1. ordered Sc<sub>0.5</sub>Ga<sub>0.5</sub>N (P3m1): GLLB-SC hole mass (harmonic mean over directions) 2.689 m_e
2. C<sub>4</sub>H<sub>6</sub>Se<sub>4</sub> (P2<sub>1</sub>/c), with the lattice vectors of C<sub>4</sub>H<sub>6</sub>S<sub>4</sub>: r2SCAN+D3(BJ) bulk modulus 25 GPa
3. Bi<sub>4</sub>Sb<sub>2</sub>S<sub>9</sub> (Cm): PET-OMat-S+D3(BJ) (machine-learned potential) shear modulus (Hill average) 19.03 GPa, Young's modulus (Hill average) 48.46 GPa, Poisson's ratio (Hill average) 0.273
4. CoAl<sub>6</sub>Ge<sub>2</sub> (P-6): SCAN calculated band gap 0.0 eV
5. MgSnS<sub>2</sub> (Pmmm): PET-OMat-S (machine-learned potential) formation energy -0.9 eV per atom
6. In3NAsSb (Cm), Cm order with 33% unlike pairs: DFT (PBEsol) density of states within about 0.4 eV of the Fermi level 0.197 states/eV per atom
7. Ta5Ga3 (I4/mcm): GAM density of states within about 0.4 eV of the Fermi level 0.593 states/eV per atom
8. FeCl2F6 (R-3): PBEsol+SOC density of states within about 0.2 eV of the Fermi level 0.554 states/eV per atom, largest spin moment on one atom 2.240 μB, largest orbital moment on one atom, in size 0.112 μB
9. MnCo4Al2In (Pmmm): PBEsol+DMFT largest lasting moment of a d shell in the paramagnet 3.357 μB, largest instantaneous moment of a d shell 3.557 μB
10. BaAg<sub>2</sub>PbSi (I4mm): PET-OMat-S (machine-learned potential) (remark: without LO-TO splitting) highest zone-center phonon frequency 213 cm⁻¹
11. Sr2Ru4CuSb3 (P-4m2): SevenNet-l3i5 (machine-learned potential) lowest optical phonon at the zone centre (negative if imaginary) -25.95 cm⁻¹
12. HfZrIr2Co2Cd2 (P-4m2), on the lattice of HfZrIr2Co2In2: DFT (LDA) density of states within about 0.2 eV of the Fermi level 0.419 states/eV per atom
13. ScSb<sub>3</sub>Se<sub>4</sub>Te<sub>2</sub>, 2D sheet, uniaxially strained in-plane by +1%, normal to a shortest lattice vector: DFT (PBEsol) (remark: doubtful) electron affinity 4.8 eV
14. UCd2O5 (C2/c), +2% biaxial strain in the (001) plane: hybrid DFT (HSE06) calculated smallest direct gap 3.849 eV, hole mass (harmonic mean over directions) 2.165 m_e
15. ordered In<sub>0.4</sub>Ga<sub>0.6</sub>P<sub>0.8</sub>Sb<sub>0.2</sub> (R3m): DFT (PBEsol) formation energy -0.2 eV per atom
16. BaIn<sub>2</sub>O<sub>4</sub> (I4/mmm), with the lattice vectors of SrIn<sub>2</sub>O<sub>4</sub>: rev-vdW-DF2 bulk modulus 148 GPa
17. CrSnS<sub>2</sub> (R-3m), ↑↑↓: HISS calculated band gap 0.0 eV
18. Pt5CuP (P4/mmm), -0.75% biaxial strain in the (001) plane: DFT (r2SCAN) strain normal to the (001) plane 0.846 %
19. FeAu7 (Fm-3m): MACE-MPA-0 (machine-learned potential) formation energy 0.1 eV per atom
20. PbSiGe<sub>2</sub> (Amm2), -1.6% uniaxial deformation along [100]: PET-OMat-S (machine-learned potential) volume 27 Å³ per atom
21. ordered Ga<sub>0.6</sub>Al<sub>0.4</sub>P<sub>0.8</sub>As<sub>0.2</sub> (R3m), ε<sub>biax</sub> = +1.5% in the (0001) plane, all other strains zero: TPSS (remark: doubtful) mean electron effective mass 0.16 electron masses
22. 1T-TiSe<sub>2</sub> (P-3m1), 4 GPa, 1T-type octahedral starting geometry: rev-vdW-DF2 volume 20 Å³ per atom [experiment: TiSe2 (P-3m1) at ambient pressure: volume 21.80 Å³/atom (diffraction)]
23. RbMgAgTe<sub>2</sub> (I-4m2): DFT (PBEsol) lowest optical phonon at the zone centre (negative if imaginary) 47.20 cm⁻¹, mean electronic relative permittivity 6.415, long-wavelength refractive index (mean over directions) 2.533
24. ordered HfGa<sub>0.5</sub>Al<sub>1.5</sub> (R-3m): DFT (r2SCAN) calculated band gap 0.0 eV
25. RbLiHgTe2 (I-4m2): DFT (PBEsol) density 5.845 g/cm³, mean distance to the nearest neighbour 3.047 Å, lattice constant a 4.549 Å, lattice constant c 15.05 Å, mean distance from the Rb site to its 8 nearest neighbours 3.805 Å
26. NbNi<sub>2</sub>Al<sub>8</sub> (Immm), (100) biaxial strain, ε = +3%: DFT (PBEsol) volume 15 Å³ per atom
27. In<sub>2</sub>Ga<sub>2</sub>Al<sub>3</sub>As<sub>7</sub> (R3m): DFT (r2SCAN) volume 24 Å³ per atom
28. C<sub>2</sub>H<sub>12</sub>Tl<sub>2</sub>N<sub>2</sub> (P2<sub>1</sub>/c): DFT (LDA) (remark: doubtful: it includes the strain energy of another functional's geometry) formation energy 0.0 eV per atom
29. C<sub>5</sub>H<sub>11</sub>NO<sub>5</sub> (Cc): DD-r2SCANH calculated smallest direct gap 9.764 eV
30. Lu<sub>4</sub>P<sub>3</sub>Bi (Pm-3m): SOGGA11 volume 24 Å³ per atom
31. In2S2Se (R-3m): r2SCAN+D4 mean electron effective mass 0.25 electron masses
32. Mn<sub>13</sub>Co<sub>2</sub> (C2/m): DFT (r2SCAN) (remark: doubtful) net magnetic moment 1.3 μB per atom